{"formula": "zinc-blende GaAs", "sg": "F-43m", "case": "+4.5% shear strain between [110] and [001]", "xc": "GFN1-xTB (tight binding)", "lowest Γ-point phonon frequency excluding acoustic modes (imaginary reported as negative) [1/cm]": 203.6}
{"formula": "In3GaAs2Sb2", "sg": "No. 8", "xc": "HSEsol", "calculated VBM–CBM gap [eV]": 0.00}
{"formula": "Pb2SSe", "sg": "No. 25", "case": "-0.5% uniaxial strain along [010]", "xc": "WC", "remark": "doubtful", "volume [Å³/atom]": 27.5}
{"formula": "RuPtNi2Al4", "sg": "No. 166", "xc": "SevenNet-0 (machine-learned potential)", "K_0 [GPa]": 178}
{"formula": "InGa5P6", "sg": "No. 8", "xc": "PET-MAD-S 1.6 (machine-learned potential)", "K_0 [GPa]": 77}
{"formula": "cadmium titanate (CdTiO3)", "sg": "No. 161", "xc": "PBE", "volume [Å³/atom]": 11.7, "expt.": "CdTiO3 (Pna21): volume 11.03 Å³/atom (diffraction)"}
{"formula": "Rb2Fe2Nb4O13", "sg": "No. 12", "xc": "PBE+U", "volume [Å³/atom]": 15.1}
{"formula": "zinc tetraphosphide (ZnP4)", "sg": "No. 14", "xc": "HSE06", "calculated VBM–CBM gap [eV]": 0.72}